First-principles data

formula & symmetry & system & theory & remark & result & expt. \\
\hline
Cd6Zn2Se5Te3 & P3m1 & As substituting for Se (site 2 of 5), 1 in 15 & HSE06 & - & calculated largest gap near E$_{F}$ 1.035 eV; calculated HOMO-LUMO energy gap ΔE$_{HL}$ 0.000 eV & - \\
Al$_{2}$AsSb & I$\bar{4}$2d & - & SOGGA11-X & - & calculated largest gap near E$_{F}$ 3.526 eV; calculated HOMO-LUMO energy gap ΔE$_{HL}$ 3.526 eV; G$_{H}$ 40.61 GPa; E$_{Hill}$ 101.3 GPa; elastic stiffness constant C$_{11}$ 104.4 GPa; elastic stiffness constant C$_{12}$ 48.46 GPa & - \\
K3BiAs6Se12 & P-3 & - & HSE06 & - & calculated largest gap near E$_{F}$ 2.157 eV; calculated HOMO-LUMO energy gap ΔE$_{HL}$ 2.157 eV & - \\
2H-CuAlO$_{2}$ & P6$_{3}$/mmc & Bi-on-Al substitution, 1-in-8 replacement & M06-2X & - & calculated largest gap near E$_{F}$ 5.697 eV; calculated HOMO-LUMO energy gap ΔE$_{HL}$ 5.697 eV & - \\
NbVO5 & Pnma & Ga substituting for V, 1 in 4 & PBEsol & doubtful: the cell isn't fully relaxed & calculated largest gap near E$_{F}$ 1.862 eV; calculated HOMO-LUMO energy gap ΔE$_{HL}$ 0.000 eV & - \\
hexagonal CsCdBr$_{3}$ & - & Zn-on-Cd substitution, 1-in-12 replacement & PBEsol & - & calculated largest gap near E$_{F}$ 2.877 eV; calculated HOMO-LUMO energy gap ΔE$_{HL}$ 2.877 eV & undoped CsCdBr3 (P63/mmc): optical gap 4.1 eV (experimental value quoted from earlier work) \\
Ag2In2GeO6 & C2/m & - & DSH & - & calculated largest gap near E$_{F}$ 3.077 eV; calculated HOMO-LUMO energy gap ΔE$_{HL}$ 3.077 eV & - \\
Y2ScInN4 & Pmm2 & P substituting for N (next to 3 In, 2 Sc and 1 Y), 1 in 16 & DD-RSH-CAM & - & calculated largest gap near E$_{F}$ 1.391 eV; calculated HOMO-LUMO energy gap ΔE$_{HL}$ 1.391 eV & - \\
Ca$_{4}$Sb$_{2}$S & I$\bar{4}$2d & - & sX-LDA & - & calculated largest gap near E$_{F}$ 1.344 eV; calculated HOMO-LUMO energy gap ΔE$_{HL}$ 1.344 eV & - \\
Sc$_{2}$In$_{3}$Ga$_{3}$N$_{8}$ & Cm & neutral vacancy on the N sublattice (site 6 of 8), periodic cell with 32 atoms & HISS & - & calculated largest gap near E$_{F}$ 2.548 eV; calculated HOMO-LUMO energy gap ΔE$_{HL}$ 0.000 eV & - \\
CsAgPSe$_{3}$ & P2$_{1}$/c & neutral vacancy on the Se sublattice (site 3 of 3), periodic cell with 24 atoms & HSE06 & - & calculated largest gap near E$_{F}$ 2.665 eV; calculated HOMO-LUMO energy gap ΔE$_{HL}$ 2.665 eV & undoped CsAgPSe3 (P21/c): band gap 2.55 eV (powder, 295 K, diffuse reflectance) \\
InGaPSb & I2$_{1}$2$_{1}$2$_{1}$ & Si-on-P substitution, 1-in-8 replacement & r2SCAN+D3(BJ) & - & calculated largest gap near E$_{F}$ 0.475 eV; calculated HOMO-LUMO energy gap ΔE$_{HL}$ 0.000 eV & - \\
InAl3P2As2 & P3m1 & neutral Al-on-In antisite, 72-atom cell & evGW@r2SCAN & - & calculated largest gap near E$_{F}$ 2.320 eV; calculated HOMO-LUMO energy gap ΔE$_{HL}$ 2.320 eV & - \\
Ca4SmB3O10 & Cm & Sr_Ca defect (site 1 of 2), 1 in 8 & HISS & doubtful & calculated largest gap near E$_{F}$ 5.958 eV & - \\
wurtz-stannite Li$_{2}$CdGeO$_{4}$ & - & - & BLYP & - & calculated largest gap near E$_{F}$ 2.596 eV; calculated HOMO-LUMO energy gap ΔE$_{HL}$ 2.596 eV & - \\
Cd$_{5}$Zn$_{2}$S$_{7}$ & P1 & - & PBEsol & - & calculated largest gap near E$_{F}$ 1.190 eV; calculated HOMO-LUMO energy gap ΔE$_{HL}$ 1.190 eV & - \\
Sr$_{3}$BeN$_{2}$O & P4/mmm & Li-on-Be substitution, 1-in-4 replacement & MS1 & doubtful: the moment doesn't fit the electron count, so bands are partly filled on this k-mesh & calculated largest gap near E$_{F}$ 1.212 eV; calculated HOMO-LUMO energy gap ΔE$_{HL}$ 0.000 eV & - \\
scheelite-type YVO$_{4}$ & I4$_{1}$/a & In-on-vanadium substitution, 1-in-4 replacement & r2SCAN & - & calculated largest gap near E$_{F}$ 1.959 eV; calculated HOMO-LUMO energy gap ΔE$_{HL}$ 0.611 eV & undoped YVO4 (I41/amd): band gap 3.7 eV (phosphor host, Eu activated) \\
CaSiF6 & R-3 & - & LDA & - & calculated largest gap near E$_{F}$ 7.534 eV; calculated HOMO-LUMO energy gap ΔE$_{HL}$ 7.534 eV & - \\
ZnInAlTe$_{4}$ & I$\bar{4}$ & Hg-on-In substitution, 1-in-5 replacement & GAM & - & calculated largest gap near E$_{F}$ 1.240 eV; calculated HOMO-LUMO energy gap ΔE$_{HL}$ 0.000 eV & - \\
La2NbO5 & I4/m & - & r2SCAN & - & calculated largest gap near E$_{F}$ 2.047 eV; calculated HOMO-LUMO energy gap ΔE$_{HL}$ 2.047 eV & - \\
HgI$_{2}$ & - & neutral vacancy on the Hg sublattice in a sheet, periodic cell with 24 atoms & HSE06 & - & calculated largest gap near E$_{F}$ 2.381 eV; calculated HOMO-LUMO energy gap ΔE$_{HL}$ 2.381 eV & - \\
K$_{2}$ScSbTe$_{4}$ & P2/m & neutral antisite Sb on the Sc sublattice, periodic cell with 32 atoms & PBEsol & - & calculated largest gap near E$_{F}$ 1.233 eV; calculated HOMO-LUMO energy gap ΔE$_{HL}$ 1.233 eV & - \\
CaAl$_{2}$O$_{4}$ & P2$_{1}$/m & Pt-on-Al substitution (site 2 of 2), doped with 12.5% platinum & r2SCAN & - & calculated largest gap near E$_{F}$ 1.538 eV; calculated HOMO-LUMO energy gap ΔE$_{HL}$ 1.327 eV & - \\
cubic SrTiO$_{3}$ & Pm$\bar{3}$m & Cu-on-Ti substitution, 1-in-7 replacement & PBEsol & - & calculated largest gap near E$_{F}$ 1.626 eV; calculated HOMO-LUMO energy gap ΔE$_{HL}$ 0.000 eV & undoped SrTiO3 (Pm-3m): band gap 3.2 eV (powder, photoelectrochemical photocurrent spectrum) \\
Mg$_{3}$WO$_{6}$ & P2$_{1}$/c & vanadium-on-W substitution, 1-in-4 replacement & DSH & - & calculated largest gap near E$_{F}$ 2.597 eV; net spin magnetic moment per cell 1 μ_B; largest on-site spin moment 0.336 μ_B & - \\
KScIn2Br6 & R3 & Cd substituting for In (site 2 of 2), 1 in 6 & HSE06 & - & calculated largest gap near E$_{F}$ 1.422 eV; calculated HOMO-LUMO energy gap ΔE$_{HL}$ 0.748 eV; net spin magnetic moment per cell 1 μ_B; largest on-site spin moment 0.344 μ_B & - \\
GeSi$_{4}$ & I4$_{1}$/a & As-on-Ge substitution, 1-in-8 replacement & OFR2 & - & calculated largest gap near E$_{F}$ 0.652 eV; calculated HOMO-LUMO energy gap ΔE$_{HL}$ 0.000 eV & Si0.8Ge0.2 (alloy, amorphous): optical gap 1.62 eV (film, hydrogenated (a-Si1-xGex:H), glow discharge) \\
Mg5Cd3S8 & P-4 & Cu substituting for Cd (site 1 of 2), 1 in 6 & r2SCAN & - & calculated largest gap near E$_{F}$ 2.516 eV; calculated HOMO-LUMO energy gap ΔE$_{HL}$ 0.000 eV & - \\
Na2ScCrSe4 & P2/m & - & HSE06 & - & calculated largest gap near E$_{F}$ 1.272 eV; calculated HOMO-LUMO energy gap ΔE$_{HL}$ 1.272 eV; largest on-site spin moment 3.191 μ_B & - \\
KBa$_{2}$BiO$_{5}$ & Immm & N-on-O substitution (next to 1 Bi), 1-in-20 replacement & vdW-DF-C09 & - & calculated largest gap near E$_{F}$ 0.501 eV; calculated HOMO-LUMO energy gap ΔE$_{HL}$ 0.501 eV & - \\
MnHfAs$_{2}$O$_{8}$ & I$\bar{4}$m2 & S-on-O substitution (2-fold site), 1-in-24 replacement & r2SCAN+rVV10 & not the ground state & calculated largest gap near E$_{F}$ 1.987 eV; calculated HOMO-LUMO energy gap ΔE$_{HL}$ 1.987 eV & - \\